Computed values

| crystal | space group | theory | volume per atom [Å³/atom] | observed |
|---|---|---|---|---|
| CdS | P63/mmc, no. 194 | PET-OMAD-S+D3(BJ) (machine-learned potential) | 19.4 | CdS (F-43m): volume 24.81 Å³/atom (diffraction) |
| SiGeO4 | P63mc | GGA-PBE | 19.2 | - |
| R-Nb2O5 | C2/m | revPBE | 14.6 | volume 14.64 Å³/atom (diffraction) |
| FeMnNi2 | P4/mmm, no. 123 | PET-OMat-S (machine-learned potential) | 11.6 | - |
| HfSnSiO6 | P2, no. 3 | GGA-PBEsol | 19.9 | - |
| TaIrSi2 | Pmn21 | PET-MAD-S 1.6 (machine-learned potential) | 14.3 | - |
| SnCuO2 | P4mm, no. 99 | PBE+D3(BJ) | 15.1 | - |
| Y2O2BrCl | P4mm | GGA-PBE | 21.3 | - |
| Hf4ZnCa2SnO12 | Immm, no. 71 | SevenNet-l3i5 (machine-learned potential) | 12.9 | - |
| ordered Al0.5Ga0.5Sb | C222, no. 21 | GGA-PBEsol | 22.8 | - |
| ordered Zr0.5Ti0.5O2 | Pc, no. 7 | CHGNet 0.3.0 (machine-learned potential) | 11.4 | - |
| MoTi3N2 | Imm2, no. 44 | PET-MAD-S 1.6 (machine-learned potential) | 12.3 | - |